Calculated properties

formula	symmetry	system	functional	remark	atomic volume [A^3/atom]	measured
VPd$_7$	Fm$\bar{3}$m	-	DFT-PBEsol	-	14	-
SrNbF$_7$	P2$_1$/m	-	r2SCAN+D3(BJ)-ATM	-	13	-
Sn2F3Cl	Cmcm	-	PET-MAD-S 1.6 (machine-learned potential)	-	21	Sn2F3Cl (P212121): volume = 20.39 Å³/atom (diffraction)
Al$_3$GaP$_2$As$_2$	Amm2	-	DFT-PBEsol	-	22	-
Fr$_3$CsBr$_4$I$_4$	Amm2	-	SOGGA	-	47	-
Ba$_2$SrCaTe$_4$	P2/m	-	WC	-	38	-
LaTi3	P-6m2	-	vdW-DF2	-	22	-
Ti$_3$S	R$\bar{3}$c	-	SevenNet-0 (machine-learned potential)	doubtful: it relaxed to a cell whose proportions differ from the given one's by over 8%	17	-
TeSe$_2$	C2	uniaxially strained by +1.6% along [010]	HSE06+D3	-	31	-
RbH	P6$_3$/mmc	-	PET-OMAD-S (machine-learned potential)	-	26	RbH (Fm-3m): volume = 27.50 Å³/atom (diffraction)
HfW2Si2C5	R3m	-	DFT-r2SCAN	-	12	-
Mg$_2$PbSnS$_4$	P2/m	-	DFT-r2SCAN	-	22	-
CuAl	P4/mmm	-	HSE03	doubtful: this method may have relaxed the cell to another structure than the given one	14	CuAl (C2/m): volume = 14.03 Å³/atom (diffraction)
InGa$_4$P$_2$Sb$_3$	R3m	-	PET-MAD-S 1.6 (machine-learned potential)	-	26	-
FrAuS	Cmcm	-	DFT-PBEsol	-	38	-
W$_3$MoS$_3$Se$_5$	P3m1	(0001) plane strained biaxially by -2%	r2SCAN+D3(BJ)	-	19	-
Sc$_6$Sn$_2$SiTe$_3$	C2/m	at 0.5 GPa	DFT-HSE06	-	25	-
La2Fe2O3S2	I4/mmm	-	r2SCAN+rVV10	-	16	-
wurtzite InN	-	-	r2SCAN+rVV10+SOC	-	15	volume = 15.39 Å³/atom (diffraction)
hexagonal close-packed Ru	-	uniaxially strained by -1% along [1$\bar{1}$00]	DFT-PBEsol	-	13	unstrained Ru (P63/mmc): volume = 13.57 Å³/atom (diffraction)
LiGaH	R$\bar{3}$m	-	MACE-MPA-0 (machine-learned potential)	-	14	-
NaPN$_2$	Fd$\bar{3}$m	-	DFT-HSE06	-	12	NaPN2 (I-42d): volume = 10.78 Å³/atom (diffraction)
Ga$_3$AlP$_3$As	Amm2	-	DFT-r2SCAN	-	21	-
La$_2$AuGe	Fm$\bar{3}$m	-	SevenNet-l3i5 (machine-learned potential)	-	27	-